First-principles data

| Crystal | Space group | Case | Theory | Calculated band gap [eV] | experiment |
|---|---|---|---|---|---|
| Zn₃AsBr₃ | Pm, no. 6 | - | r²SCAN+D3(BJ) | 1.7 | - |
| SrSiN$_{2}$ | No. 64 | - | r²SCAN0 | 4.9 | SrSiN2 (P21/c): optical gap = 4.2 eV (roughly, at an unstated temperature) |
| ScTe | No. 129 | - | HISS | 0.0 | - |
| Ta$_{2}$O$_{5}$ | No. 65 | +2.4% biaxial strain parallel to (010), zero out-of-plane strain | DFT-LDA | 1.9 | Ta2O5 (phase not stated): band gap = 4.0 eV (n-type) |
| Ni3Zn | Pm-3m | - | HSE | 0.0 | - |
| Pb$_{6}$STe$_{5}$ | No. 12 | - | GGA-PBEsol | 0.6 | - |
| ZnAl$_{2}$GeO$_{6}$ | No. 164 | - | r²SCAN+D3(BJ) | 0.0 | - |
| Rb2BaThSe4 | P2/m | - | HSE | 2.8 | - |
| Pb2SeTe | P4/nmm | +1.6% biaxial strain in the (001) plane | HISS | 1.0 | unstrained PbSe0.5Te0.5 (alloy, Fm-3m): band gap = 0.3 eV (300 K, optical gap) |
| Sr$_{2}$Pb$_{4}$Te$_{5}$S | No. 12 | - | GGA-PBEsol | 1.1 | - |
| TaNb$_{3}$AsBi$_{3}$ | No. 25 | ε_[010] = -2.4%, uniaxial | HSE | 0.0 | - |
| PtNiB₂ | Pmn2₁ | on the lattice of CoNiB2 | GGA-PBEsol | 0.0 | - |
| BaPtSb2 | P2/m | - | HISS+SOC | 0.0 | - |
| Hf$_{2}$Ir | No. 123 | - | HSE | 0.0 | - |
| Ge$_{3}$Si$_{7}$ | No. 160 | +1.5% biaxial strain parallel to (0001), zero out-of-plane strain | GGA-PBEsol | 0.4 | Si0.7Ge0.3 (alloy, amorphous): optical gap = 1.55 eV (film, hydrogenated (a-Si1-xGex:H), glow discharge) |
| Sr$_{2}$Ca$_{4}$TeSe$_{5}$ | No. 5 | - | evGW0@r²SCAN | 3.6 | - |
| InGa$_{2}$AlAs$_{4}$ | No. 8 | lattice parameters set to InGa$_{2}$AlP$_{4}$ values | rMGGAC | 1.7 | - |
| ScInGaN$_{3}$ | No. 156 | ε_[0001] = -0.75%, uniaxial | DFT-LDA | 1.5 | - |
| MgCd$_{2}$ZnTe$_{4}$ | No. 160 | - | SCAN+rVV10 | 1.2 | - |
| Sr$_{3}$BPO$_{3}$ | No. 194 | - | HSE | 2.9 | - |
| CdI2-type PtO$_{2}$ | - | - | HSE06+D3(BJ) | 3.1 | PtO2 (P-3m1): band gap = 1.8 eV (nanostructure, quoted from Jin et al.) |
| CaCuGeSi$_{2}$ | No. 107 | - | HSE | 0.0 | - |
| SrLuZn$_{2}$Ga$_{2}$ | No. 164 | - | DFT-LDA | 0.0 | - |
| Pb$_{3}$Zr$_{2}$TiO$_{9}$ | No. 156 | - | GGA-PBEsol | 2.8 | - |